Computed values

orthorhombic InAl2P3 in No. 36 was studied in HSE06, where its theoretical least direct gap equals 2.74 eV, its density equals 3.29 g/cm³ and its energy above competing phases equals 4 meV/atom.
Within PBEsol+DMFT at 1200 K, paramagnetic, tetragonal spinel MnV2O4 in No. 88 (double counting: following, kelvin: 1200) is found to have a paramagnet's gap by DMFT of 0.4 eV, a paramagnet's largest lasting local moment along one axis by DMFT of 4.8 μB and a largest instantaneous local moment along one axis by DMFT of 4.83 μB.
Within r2SCAN+U, monoclinic CoNbI6 in No. 7 (transition: Curie) is found to have an energy of disordered spins above the order of 19 meV per spin, a share of their size that disordered spins keep of 100 % and a change of pressure as the spins disorder of 0.1 GPa.
Within r2SCAN, hexagonal YAuSb in No. 194 is found to have an energy of formation of -1.00 eV per atom.
Within PBE, MnNi6In2Ge4 in P6/mmm is found to have a density of 8.25 g/cm³, an energy above competing phases of 84 meV/atom, a cohesive energy of 4.17 eV/atom and a states at Fermi level of 0.60 per eV per atom.
Within r2SCAN+U, orthorhombic MnRhIr2O5F3 in No. 31 is found to have a volume of 11.3 Å³ per atom.
Within r2SCAN, Cs2Mn3Ag14 in R-3m is found to have a largest atomic moment of 4.27 μB, a magnetisation of 0.38 T, a size of the spin polarisation at Fermi level of 26 % and a lead of parallel spins over the best other order of 13 meV per magnetic atom.
tetragonal Tl2RuCl6 in No. 139 was studied in r2SCAN+rVV10, where its largest atomic moment equals 1.28 μB and its magnetisation equals 0.00 T.
hexagonal YRhIn in No. 189 was studied in r2SCAN+rVV10, where its volume equals 20.9 Å³ per atom.
Within r2SCAN, orthorhombic Li7Rh in No. 53 is found to have a volume of 16.0 Å³ per atom.
Within HSE06, rhombohedral Ba2YTaO6 in No. 148 is found to have a theoretical least direct gap of 5.17 eV, a density of 7.09 g/cm³ and an energy above competing phases of -64 meV/atom. As measured, Ba2YTaO6 (Fm-3m) has a band gap of 4.6 eV (powder, diffuse reflectance).
hexagonal Cs2HgSn in No. 194 was studied in r2SCAN, where its volume equals 45.4 Å³ per atom.
Within r2SCAN+rVV10, monoclinic NiCoTe4 in No. 10 is found to have a volume of 22.7 Å³ per atom.
Within HSE06, Na2CuInBr6 in R3 is found to have a theoretical least direct gap of 2.64 eV.
Within r2SCAN, monoclinic Sm(OH)S·H2O in No. 8 is found to have a density of 4.06 g/cm³ and an energy above competing phases of 12 meV/atom.
Within r2SCAN+rVV10, rhombohedral Sr2Pb3F10 in No. 166 is found to have a net moment of 0.00 μB per atom.